Computed values

K2PdBr3Cl [Amm2, orthorhombic] / DFT (PBEsol) / volume: 31.9 Å³/atom
AlRuO3 [Pm-3m] / DFT (PBEsol) / volume: 11.2 Å³/atom
Ag10AlCd [C2/m, monoclinic], -1.5% isotropic strain within the (010) plane / DFT (r2SCAN) / volume: 17.1 Å³/atom
Cs2AuCuTe2 [C2/m, monoclinic] / mBEEF / volume: 45.1 Å³/atom
MgCd4Zn3Se8 [P3m1, trigonal] / DFT (PBEsol) / volume: 25.7 Å³/atom
VMoS2Se2 [R3m], -2.4% biaxial strain in the (0001) plane / rev-vdW-DF2 / volume: 18.2 Å³/atom
TaNiPt [C2/m, monoclinic] / DFT (r2SCAN) / volume: 14.8 Å³/atom
Cs6TeSO8F2 [F-43m], +1.5% biaxial strain in the (111) plane / hybrid DFT (HSE06) / volume: 25.8 Å³/atom
post-perovskite MgGeO3 [Cmcm, orthorhombic], +1% isotropic strain within the (001) plane / rigid-ion Morse (force field) / volume: 9.5 Å³/atom; vs measured: unstrained MgGeO3 (C2/c): volume 10.88 Å³/atom (293 K, diffraction)
Pd5Zn3 [Cmmm], -1.5% biaxial strain in the (010) plane / DFT (r2SCAN) / volume: 14.2 Å³/atom
WMo3N4 [C2/m], -1% uniaxial strain along [001] / DFT (PBEsol) / volume: 9.8 Å³/atom
Sc8C2N2Se3S [C2/m] / DFT (PBEsol) / volume: 15.2 Å³/atom
SnF4 [C2/c, monoclinic], pressurized to 3 GPa / r²SCAN+D3(BJ) / volume: 10.8 Å³/atom; vs measured: SnF4 (I4/mmm) at ambient pressure: volume 13.01 Å³/atom (diffraction)
LuZrN2 [P4/mmm] / r²SCAN+rVV10 / volume: 12.5 Å³/atom
GaIn4As2Sb3 [I-4m2, tetragonal], under uniaxial strain of +2% in the [100] direction / DFT (PBEsol) / volume: 31.0 Å³/atom
ZrPt2Cu [I4/mmm, tetragonal] / EAM (force field) (remark: doubtful: it relaxed to a cell whose proportions differ from the given one's by over 8%) / volume: 15.8 Å³/atom
Ba2LaRuO6 [R-3] / hybrid DFT (HSE06) / volume: 15.5 Å³/atom; vs measured: Ba2LaRuO6 (P-1): volume 15.59 Å³/atom (diffraction)
ZrSiSe4 [I41/a] / hybrid DFT (HSE06) / volume: 21.9 Å³/atom
Ba2Pt3CuSn4 [P-4m2] / HSEsol / volume: 23.3 Å³/atom
CuAs2O6 [P-1, triclinic] / DFT (PBEsol) / volume: 14.6 Å³/atom
TiMnTe4 [C2/m, monoclinic], +0.8% isotropic strain within the (100) plane / r²SCAN+rVV10 / volume: 27.4 Å³/atom
Mg2SeS [P-4m2, tetragonal], under uniaxial strain of -1% in the [100] direction / PBEsol+D3(BJ) / volume: 23.5 Å³/atom
PtAu5 [P-62m, hexagonal], under uniaxial strain of -1% in the [1-100] direction / DFT (r2SCAN) / volume: 17.1 Å³/atom
BaCaRuAlO6 [F-43m] / rVV10 (remark: not the ground state) / volume: 12.0 Å³/atom
PdAu2In2 [P-3m1, trigonal] / PET-OMat-S (machine-learned potential) / volume: 21.3 Å³/atom
Cs4RbLiO2Se [P4/mmm, tetragonal] / SevenNet-l3i5 (machine-learned potential) / volume: 36.2 Å³/atom
GeSe2 [I-42d, tetragonal] / DFT (r2SCAN) / volume: 28.2 Å³/atom
chalcopyrite CuGaS2 [I-42d], +0.75% uniaxial strain along [100] / hybrid DFT (HSE06) / volume: 19.0 Å³/atom; vs measured: unstrained CuGaS2 (I-42d): volume 18.75 Å³/atom (diffraction)
C4H4O2 [P2_1, monoclinic], +3% isotropic strain within the (001) plane / r²SCAN+D3(BJ) / volume: 10.1 Å³/atom; vs measured: unstrained C4H4O2 (P21): volume 10.77 Å³/atom (262 K, diffraction)
Pd10CdGaAs2 [Pmmm, orthorhombic], -0.5% isotropic strain within the (100) plane / PET-OMAD-S (machine-learned potential) / volume: 15.4 Å³/atom
NiMn2TiO6 [R3, rhombohedral] / DFT (PBEsol) / volume: 9.6 Å³/atom
CoPtCuAl5 [P4mm, tetragonal] / PET-OMat-S (machine-learned potential) / volume: 14.1 Å³/atom